Gd8Si8O27 [P1], (0 0 1) slab
functional: DFT (r2SCAN)
remark: may be polar
specific surface energy: 0.89 J/m^2

Ni17Rh2O20 (nickel rhodium oxide) [P-1]
functional: DFT (r2SCAN)
shear elastic modulus: 94 GPa
E: 244 GPa

Fe2Al [P-3m1], (10-11) surface
functional: DFT (r2SCAN)
specific surface energy: 2.19 J/m^2

GaCrSe3 (gallium chromium selenide) [R3m]
functional: r2SCAN+rVV10
remark: the magnetic order is undecided
net spin moment: 0.60 μB per atom

Mg2CdS3 [P-3m1], ion: Mn2+, site: Cd
functional: a hybrid's calculation of manganese's light (HSE06 ΔSCF on r2SCAN+U's structure, scaled to measurement)
E_em(Mn²⁺): 1.87 eV

Ta8Nb4N12H [Amm2], no spin
functional: DFT (r2SCAN)
density: 12.81 g/cm^3
cohesive energy of the solid: 7.14 eV per atom
DOS at the Fermi level: 0.064 per eV per atom

Hg3ZnF4 (mercury zinc fluoride) [P21/c]
functional: r2SCAN+rVV10
density: 9.58 g/cm^3
decomposition energy (negative if stable): 26 meV per atom
cohesive energy of the solid: 2.58 eV per atom

LiSmS2 (lithium samarium sulfide) [C2/m]
functional: r2SCAN+rVV10
density: 4.33 g/cm^3
decomposition energy (negative if stable): 35 meV per atom

Ag-Cd-In compound Ag7CdIn4 [C2/m]
functional: DFT (r2SCAN)
computed electronic band gap: 0.00 eV

Cs6Pb5InBr18 (cesium lead indium bromide) [P-1], (0 0 1) slab
functional: r2SCAN+rVV10
specific surface energy: 0.23 J/m^2

Zn4Se3Cl2 [I-4m2]
functional: hybrid DFT (HSE06)
computed minimum direct band gap: 2.98 eV

Th4Si3Bi [R-3m]
functional: r2SCAN+rVV10
bulk modulus B: 89 GPa

Ca7AgW8O32 (calcium silver tungsten oxide) [P-4]
functional: r2SCAN+U+rVV10
formation energy from the elements: -2.64 eV per atom

Zr-Sn compound Zr3Sn [Cmcm], no spin
functional: DFT (r2SCAN)
formation energy from the elements: -0.37 eV per atom

Pt5Te7 (platinum telluride) [P3m1], (0001) slab, slab: large
functional: BEEF-vdW, on RPBE's structures
E_ads of OH (BEEF-vdW): 0.61 eV
E_ads of OOH (BEEF-vdW): 3.56 eV
ΔE(*OH) − ΔE(*OOH) from DFT with BEEF-vdW: -2.94 eV

Fe-Pt compound Fe3Pt [Pm-3n], elements: metals
functional: DFT (r2SCAN)
minimum swap energy ΔE_swap over pairs of unlike atoms: 0.71 eV

Pr3Ta3N8 (praseodymium tantalum nitride) [P21/c]
functional: DFT (r2SCAN)
density: 9.19 g/cm^3
decomposition energy (negative if stable): -38 meV per atom

Ca3PN [Pnma], (121) surface
functional: DFT (r2SCAN)
specific surface energy: 0.91 J/m^2

Ba2LaFe3O8 (barium lanthanum iron oxide) [P4/mmm]
functional: DFT (r2SCAN)
shear elastic modulus: 70 GPa
E: 180 GPa

CsNbTeO6 [P312], neutral missing oxygen atom, O-rich
functional: DFT (r2SCAN)
defect formation energy: 2.09 eV

Nb3Sb4Te3 [Im-3m]
functional: DFT (r2SCAN)
net spin moment: 0.00 μB per atom

Ba-Pt-Bi compound BaPtBi [P-6m2]
functional: DFT (r2SCAN)
bulk modulus B: 54 GPa

Nb4O5 (niobium oxide) [P42/nmc], neutral missing oxygen atom
functional: DFT (r2SCAN)
net magnetic moment of the vacancy supercell relative to the pristine supercell: 0.00 μ_B

PaVO5 (protactinium vanadium oxide) [Pbcm], (1 1 0) slab
functional: DFT (r2SCAN)
specific surface energy: 0.97 J/m^2

alpha-HfMo2O8, (0001) slab
functional: DFT (r2SCAN)
ionization energy: 9.10 eV

Mn3ZnB4 (manganese zinc boride) [Pmmm], (1 1 1) slab
functional: DFT (r2SCAN)
specific surface energy: 1.97 J/m^2

C [Immm], (1 0 1) slab
functional: HSE06, as a correction to r2SCAN+rVV10
ionisation energy calculated with HSE06: 5.66 eV
E_vac − E_C (HSE06): 4.26 eV
observed: C (diamond, Fd-3m): electron affinity = -1.3 eV (single crystal, hydrogen-terminated surface, not bare); C60 (fullerite, Fm-3m): ionisation energy = 6.1 eV (UPS and inverse photoemission)

zircon-type LuVO4, (1 0 0) slab
functional: r2SCAN+rVV10
ionization energy: 7.69 eV

TaS [P4/nmm], (112) surface
functional: r2SCAN+rVV10
vacuum work function: 4.09 eV

Fe3Al2Si4 [Cmcm]
functional: DFT (r2SCAN)
bulk modulus B: 191 GPa

Co2PtGe4As2 [P21/c]
functional: DFT (r2SCAN)
remark: the magnetic order is undecided
max. atomic moment: 0.63 μ_B
magnetisation μ_0M: 0.07 T
magnitude of the spin polarisation of the Fermi-level density of states: 28 %
min(E_non-FM) − E_FM: 4 meV per magnetic atom

Ba2Ac3O2N3 [I4/mmm], (0 0 1) slab
functional: r2SCAN+rVV10
specific surface energy: 0.40 J/m^2